Computed values

β-YDS (C2/m, #12) by PBEsol => lowest zone-center optical phonon frequency (negative if imaginary) 110.3 cm⁻¹, isotropic average of the lattice thermal conductivity tensor at 300 K 8.172 W/(m·K), mean phonon thermal conductivity κph at 300 K, excluding phonon-isotope scattering 8.182 W/(m·K); vs experiment: thermal conductivity = 6.5 W/(m K) (polycrystal, 295 K, TDTR on single grains)
hexagonal titanium diboride, +1.2% biaxial strain in the (10-10) plane by HSEsol => lowest zone-center optical phonon frequency (negative if imaginary) 524.7 cm⁻¹
Tl₂S (thallous sulfide) (P3̄m1, #164) by PBEsol (remark: doubtful: it relaxed to a cell whose proportions differ from the given one's by over 8%) => lowest zone-center optical phonon frequency (negative if imaginary) 50.69 cm⁻¹
CuAgB₂S₄ (I4̄, #82), +2.4% biaxial strain in the (100) plane, other dimensions held by PBEsol => lowest zone-center optical phonon frequency (negative if imaginary) 65.70 cm⁻¹
MgHf2Ti (P4/mmm) by r2SCAN => lowest zone-center optical phonon frequency (negative if imaginary) 80.51 cm⁻¹
Zr₂CSi (Pmc2₁, #26) by PBEsol => lowest zone-center optical phonon frequency (negative if imaginary) 140.2 cm⁻¹, EPC constant λ 0.264, electronic MFP λe (T = 300 K) 9.638 nm
Sn₂Pb₂CGe₃ (Pmm2, #25) by LDA => lowest zone-center optical phonon frequency (negative if imaginary) 36.20 cm⁻¹
ScTi₂N (Cmmm, #65) by PBEsol => lowest zone-center optical phonon frequency (negative if imaginary) 206.3 cm⁻¹, EPC constant λ 0.346, electronic MFP λe (T = 300 K) 4.511 nm
Sn₂ZnN (P6₃/mmc, #194), on the lattice of Ti2ZnN by HSE06 => lowest zone-center optical phonon frequency (negative if imaginary) -76.83 cm⁻¹
ordered Pb₂CdSe₂.₅Te₀.₅ (P3̄m1, #164) by PBEsol => lowest zone-center optical phonon frequency (negative if imaginary) 29.30 cm⁻¹
alpha-titanium by AM05 => lowest zone-center optical phonon frequency (negative if imaginary) 128.2 cm⁻¹
D022 vanadium trialuminide (I4/mmm, #139), -0.5% biaxial strain in the (110) plane by MACE-MPA-0 (machine-learned potential) => lowest zone-center optical phonon frequency (negative if imaginary) 200.9 cm⁻¹